Compound & Space group & Case & Functional & Remark & Result & measured \\
\hline
disodium calcium diphosphate (Na$_{2}$CaP$_{2}$O$_{7}$) & P$\bar{1}$, #2 & - & DFT-HSE06 & - & computed smallest direct gap 6.97 eV & - \\
Bi$_{7}$Ge$_{8}$IrTe$_{20}$ & P3m1, #156 & non-spin-polarized & r2SCAN+D4 & - & ρ$_{calc}$ 7.16 g/cc & - \\
Dy$_{3}$Sb$_{2}$Te(010) surface & Immm, #71 & - & DFT-r2SCAN & on (010), next to Dy & r2SCAN final-state (FS) energy of NH$_{3}$ split into neighbouring adsorbates 0.15 eV & - \\
In2TeSe & P-6m2 & (0001) surface, slab: large & the study of adsorption in HSE06 (starting from r2SCAN+rVV10's structures) & - & HSE06 adsorption energy of CO 0.28 eV & - \\
calcium yttrium platinum silicide CaYPt$_{4}$Si$_{4}$ & P4mm, #99 & (101)-oriented surface & DFT-r2SCAN & - & γ$_{surf}$ 1.33 J/m² & - \\
Sn$_{2}$Be$_{2}$As$_{3}$P & C2, #5 & - & DFT-HSE06 & - & computed smallest direct gap 1.52 eV & - \\
δ-SnAu(11$\bar{2}$4) surface & - & - & RPBE & - & workfunction 4.38 eV & - \\
In2GeSe & I41/amd & - & r2SCAN+rVV10 & - & incompressibility 63 GPa & - \\
palladium selenide Pd$_{5}$Se$_{2}$ & C2/c, #15 & - & r2SCAN+rVV10 & - & incompressibility 140 GPa & - \\
rhodium selenide Rh$_{3}$Se$_{8}$ & R$\bar{3}$, #148 & - & r2SCAN+rVV10 & - & volume per atom 19.5 Å³/atom & volume = 19.54 Å³/atom (diffraction) \\
Sr6Si2O & P21/c & - & QSGW with the vertex & - & quasiparticle band gap from QSGW including vertex corrections 0.67 eV; minimum direct band gap from QSGW with vertex corrections 0.74 eV & - \\
Mo8ClF47 & I4mm & - & HSE06+D3 & - & computed smallest direct gap 4.23 eV; computed band-gap energy (incl. SOC) 4.15 eV; ρ$_{calc}$ 2.75 g/cc; signed distance to the hull of all other phases (positive above) 24 meV atom⁻¹ & - \\
Hf-Pd-Cu compound Hf$_{2}$Pd$_{3}$Cu & P4mm, #99 & (103)-oriented surface & RPBE & - & H adsorption energy (RPBE) -0.92 eV & - \\
zinc-blende GeSi & F-43m & - & the study of doping limits (r2SCAN, against HSE06's band edges) & - & n-type Fermi-level limit below E$_{C}$ -0.68 eV; lowest Fermi level attainable by p-type doping, referenced to the VBM -1.50 eV; doping limit (lesser of n-type and p-type) -1.50 eV & - \\
aluminum tin oxide Al$_{2}$SnO$_{4}$ & Ama2, #40 & H interstitial & the study of a defect (r2SCAN, against HSE06's band edges) & - & defect formation energy E$_{f}$ (E$_{F}$ at midgap, most favorable chemical potentials) 1.40 eV & - \\
silver tin antimonide AgSn$_{2}$Sb$_{3}$ & Cc, #9 & N interstitial & r2SCAN+rVV10 & with the framework broken & E$_{bind}$ (single N interstitial) -1.92 eV & - \\